compound  symmetry  system  experiment  theory  remark  result
BaSrHf2O6  Fm-3m  -  -  PBE  -  volume 14.4 Å³ per atom
TiSiO4  P21/c  -  -  PBE0+D3(BJ)  -  calculated smallest direct gap 3.941 eV
Mn₂FePtNi₄  Pmm2  +1.5% (010) biaxial strain  -  MACE-MPA-0 (machine-learned potential)  -  energy relative to the unstrained cell 4.227 meV/atom; mean in-plane stress, positive in tension 3.529 GPa
GeC5Si2  Cm  -2% uniaxial strain along [100]  -  PBE  -  energy relative to the unstrained cell 7.043 meV/atom; uniaxial stress, positive in tension -11.74 GPa
SnSi₅C₆  P3m1  -  -  PBE  -  elastic constant C13 53.46 GPa; elastic constant C33 485.9 GPa; elastic constant C44 128.1 GPa; Poisson's ratio (Hill average) 0.181; Vickers hardness (empirical estimate) 23.45 GPa; longitudinal speed of sound in a polycrystal 9.964 km/s
alpha-SeBr  -  -  -  rev-vdW-DF2  doubtful  hole mass (harmonic mean over directions) 1.336 m_e
HfTi₃O₈  Cmmm  -3% (100) biaxial strain  -  r2SCAN  -  calculated smallest direct gap 2.586 eV
double perovskite Sr₂ZnWO₆  P2₁/c  +0.75% uniaxial deformation along [010]  -  PBEsol  doubtful  hole mass (harmonic mean over directions) 0.865 m_e
ZrS₂  Pca2₁  -1.5% uniaxial deformation along [100]  -  PBEsol  -  volume 19.4 Å³ per atom
RuAl₂  I4/mmm  +1% biaxial strain parallel to (001), zero out-of-plane strain  -  MACE-MPA-0 (machine-learned potential)  -  lowest optical phonon at the zone centre (negative if imaginary) 218.3 cm⁻¹
rhombohedral BaTiO₃  R3m  +2% axial strain along [0001] at fixed cross-section  -  PBE  -  energy relative to the unstrained cell 2.798 meV/atom; uniaxial stress, positive in tension 3.513 GPa
Mn₂Rh₃Ni₃  P4̄m2  -  -  LDA  -  magnetic moment 0.71 μB per atom
FePt2Ni5  P4/mmm  +1.5% biaxial strain in the (001) plane  -  PBEsol  -  lattice constant a 5.185 Å; lattice constant c 3.543 Å; density 12.89 g/cm³; mean distance to the nearest neighbour 2.546 Å; shortest distance from Ni to its first shell of neighbours 2.544 Å; longest distance from Ni to its first shell of neighbours 2.604 Å
MgCdSeTe  Pmm2  on the lattice of MgZnSeTe  -  PBEsol  -  mean distance to the nearest neighbour 2.554 Å; mean distance from the Cd site to its 4 nearest neighbours 2.639 Å
Cu₂Al₂SSe₃  C2  using the Cu₂Ga₂SSe₃ cell parameters  -  HSE06  -  calculated smallest direct gap 2.192 eV
Pb₄SSeTe₂  Pm  -  -  rev-vdW-DF2  doubtful  hole mass (harmonic mean over directions) 0.145 m_e
InN  P6₃/mmc  -  InN (P63mc): volume 15.39 Å³/atom (diffraction)  LDA  -  volume 12.6 Å³ per atom
YGa4N5  R-3m  -  -  PBE  -  volume 10.8 Å³ per atom
WAg  Cmmm  pressure: 7.5 GPa  -  revPBE  -  density of states within about 0.2 eV of the Fermi level 0.624 states/eV per atom; mean Fermi velocity 5.849 10⁵ m/s
Cu₃Ga₃Sn₂  P4mm  -  -  r2SCAN  -  density of states within about 0.2 eV of the Fermi level 0.374 states/eV per atom
Co₃NiAl₄  R3  -1.5% uniaxial deformation along [112̄0]  -  PBE  -  lattice constant c 7.991 Å; density 5.883 g/cm³; mean distance to the nearest neighbour 2.389 Å; shortest distance from Co to its first shell of neighbours 2.372 Å; longest distance from Co to its first shell of neighbours 2.896 Å; mean transverse strain 0.493 %
Ti₈CN₇  Cmmm  -  -  GFN1-xTB (tight binding)  without LO-TO splitting  highest zone-center phonon 554 cm⁻¹
SnGe₂SiO₈  Cmmm  -  -  SCAN  -  electron effective mass 0.27 electron masses
Al₂NP  R3m  -  -  PET-OMat-S (machine-learned potential)  -  volume 15.2 Å³ per atom
W₄SSe₆Te  Cm  -  -  optB88-vdW  -  hole mass (harmonic mean over directions) 0.897 m_e
SnGeSe2  Pmc21  +1% uniaxial strain along [100]  -  rev-vdW-DF2  -  volume 25.4 Å³ per atom
Al₃P₂As  P3m1  +1% uniaxial deformation along [0001]  -  PBE  -  lowest optical phonon at the zone centre (negative if imaginary) 54.01 cm⁻¹; mean electronic relative permittivity 8.615
ZrMoN₂  C2/m  -  -  LDA  doubtful: the average over energy may be far from the value at the Fermi level itself, and can even change the other way  density of states within about 0.4 eV of the Fermi level 0.396 states/eV per atom
Mg₂PBr  P3m1  -  -  SevenNet-l3i5 (machine-learned potential)  -  lowest optical phonon at the zone centre (negative if imaginary) 67.66 cm⁻¹
CdInAlO₄  -  nanosheet  -  PBE+D3(BJ)  doubtful: it includes the strain energy of another functional's geometry  formation energy -1.64 eV per atom
wurtzite ZnO  -  +1% uniaxial deformation along [11̄00]  -  SevenNet-l3i5 (machine-learned potential)  -  energy relative to the unstrained cell 0.430 meV/atom; uniaxial stress, positive in tension 1.111 GPa
ThO₂  Fm3̄m  -2% (001) biaxial strain  -  r2SCAN  -  energy relative to the unstrained cell 15.55 meV/atom; mean in-plane stress, positive in tension -8.675 GPa